[the study of doping limits (r2SCAN, against HSE06's band edges)] Na2Ti3O7-type Li2Ti3O7: n-type doping limit (E_CBM − EF) = 0.40 eV, p-type doping limit relative to the valence band maximum = 2.31 eV
[HSE06] La2O(CN2)2 (C2/c, No. 15): calculated VBM–CBM gap = 4.5 eV
[r²SCAN] PrGa4 (Imma, No. 74): volumetric mass density = 6.97 g/cm³, energy above the convex hull of competing phases = 58 meV per atom, Fermi-level density of states = 0.34 per eV per atom
[r²SCAN] Sn5Te6 (R-3m, No. 166): cell volume per atom = 33 Å3/atom
[r2SCAN+rVV10] (130)-oriented Zr5TaSi4 surface (P4/m, No. 83): surface energy = 2.5 J/m2
[r2SCAN+rVV10] Rb2Al2Sb2O7 (P-3m1, No. 164): magnetic moment per atom = 0.0 μB/atom
[HSE06] Tl2Ag2GeTe4 (Ibam, No. 72): calculated Eg (direct) = 0.63 eV
[r²SCAN] Ti5Rh6Cu (Immm): magnetic moment per atom = 0.0 μB/atom
[r²SCAN] ordered In0.5GaAl0.5O3 (C2/c, No. 15): cell volume per atom = 11 Å3/atom
[r2SCAN+rVV10] ordered BeTe0.5Se0.5 (P-4m2, No. 115): weighted surface energy of the Wulff shape = 0.59 J/m2, percentage of total facet area from the dominant form in the equilibrium morphology = 69 %, flatness of the equilibrium crystal shape = 1.02, equilibrium crystal shape (ECS) elongation = 1, Wadell sphericity of the Wulff polyhedron = 0.904, formation energy ΔEf for a 5 nm crystallite = -0.565 eV per atom
[r2SCAN+rVV10] Nd5GeS4 (I4/m, No. 87): elastic shear modulus = 50 GPa, Young's modulus E = 126 GPa
[r²SCAN] (011)-oriented double perovskite Ca2ZnWO6 surface: surface energy = 1.1 J/m2
[r2SCAN+U] Gd3CuO6 (Cmc2_1, No. 36): elastic shear modulus = 51 GPa, Young's modulus E = 135 GPa
[r²SCAN] Na4MgSi2Se6 (C2): bulk modulus = 31 GPa
[DD-r2SCANH with spin-orbit coupling] ZnGa4As4S (R3m, No. 160): calculated VBM–CBM gap = 1.5 eV
[r²SCAN] In3AsS3 (R3m, No. 160): magnetic moment per atom = 0.0 μB/atom
[r²SCAN] CeNiCuGe2 (P4/nmm, No. 129): cell volume per atom = 17 Å3/atom
[r²SCAN] beta-BaZrF6: equilibrium crystal shape (ECS) elongation = 1.2, flatness of the equilibrium crystal shape = 1.472, percentage of total facet area from the dominant form in the equilibrium morphology = 38 %, weighted surface energy of the Wulff shape = 0.41 J/m2, formation energy ΔEf for a 5 nm crystallite = -4.112 eV per atom, Wadell sphericity of the Wulff polyhedron = 0.88
[the study of adsorption in HSE06 (starting from r2SCAN's structures)] (100)-oriented MgBeSn2P4 surface (I-4, No. 82): energy of adsorption of CO from the Heyd–Scuseria–Ernzerhof (HSE06) functional = -0.85 eV
[r²SCAN] Y6RuO12 (R-3), (0001) surface: IP = 5.7 eV
[r²SCAN] ordered Tl3Te1.5S0.5 (C2/m, No. 12): cell volume per atom = 34 Å3/atom
[r2SCAN+rVV10] GeSiTe3 (P-1): E_form = -0.1 eV per atom
[HSE06] KLaGeS4 (P2_1, No. 4): calculated Eg (direct) = 3.54 eV, calculated SOC-corrected band gap = 3.44 eV; vs expt.: band gap 3.34 eV
[r²SCAN] ZrTi2Te (Cmcm, No. 63): magnetic moment per atom = 0.0 μB/atom